First-principles data

Calculations on a (110)-oriented tetragonal GaAu₂Sb surface [I4̄2d, tetragonal] (9.6 Å thick film) with DFT-r2SCAN yield a density of states N(E) averaged over approximately EF ± 0.2 eV of 0.418 states/eV per atom.
With optB88-vdW, we obtain for a (001)-oriented tetragonal Ga₄La₉ surface [I4/m, tetragonal] (7.6 Å thick film) a density of states N(E) averaged over approximately EF ± 0.2 eV of 1.321 states/eV per atom.
With GAM, we obtain for a slab model of the (100) surface of InZnAu₄Sr (with a thickness of about 7 Å) a density of states N(E) averaged over approximately EF ± 0.2 eV of 0.354 states/eV per atom.
With DFT-HSE06, we obtain for a (100)-oriented orthorhombic Rh₂Ti surface [Pnma, orthorhombic] (10.5 Å thick film) a density of states N(E) averaged over approximately EF ± 0.2 eV of 0.448 states/eV per atom.
Calculations on tetragonal ScTe [P4/nmm, tetragonal] with DFT-HSE06 yield a density of states N(E) averaged over approximately EF ± 0.2 eV of 0.507 states/eV per atom and an average vF of 4.619 10⁵ m/s.
Calculations on the (10-10) surface of Y2Pt4InAl [P-3m1] (7.7 Å film) with DFT-PBEsol (remark: doubtful) yield a density of states N(E) averaged over approximately EF ± 0.2 eV of 0.486 states/eV per atom.
Calculations on tetragonal BiAu₃Mg₂ [P4/mmm, tetragonal] with OFR2 yield a density of states N(E) averaged over approximately EF ± 0.2 eV of 0.362 states/eV per atom.
With DFT-r2SCAN, we obtain for a (010)-oriented orthorhombic Ni₂Nb₂GeSi surface [Pmc2₁, orthorhombic] (14.2 Å thick film) a density of states N(E) averaged over approximately EF ± 0.2 eV of 0.742 states/eV per atom.
Calculations on a (112̄0)-oriented hexagonal Ta₂N surface [P3̄1m, trigonal] (5.3 Å thick film) with DFT-PBEsol yield a density of states N(E) averaged over approximately EF ± 0.2 eV of 0.863 states/eV per atom.
Calculations on TaCo2Al [Fm-3m] with HISS yield a density of states N(E) averaged over approximately EF ± 0.2 eV of 0.225 states/eV per atom, a spin polarisation in the vicinity of the Fermi level of 5.80 % and a highest spin magnetic moment among all atomic sites of 1.439 Bohr magnetons. Experiment gives it an ordered moment of 0.75 μB (for Co).
Calculations on rhombohedral AgV₃S₆ [R3̄, rhombohedral] with DFT-r2SCAN yield a density of states N(E) averaged over approximately EF ± 0.2 eV of 0.681 states/eV per atom.
Calculations on a slab model of the (101) surface of AlPd₄Sc₅ (parent-cubic {510} orientation, thickness of about 10 Å, with replacement of the outermost palladium by gold) with DFT-r2SCAN yield a density of states N(E) averaged over approximately EF ± 0.2 eV of 0.685 states/eV per atom.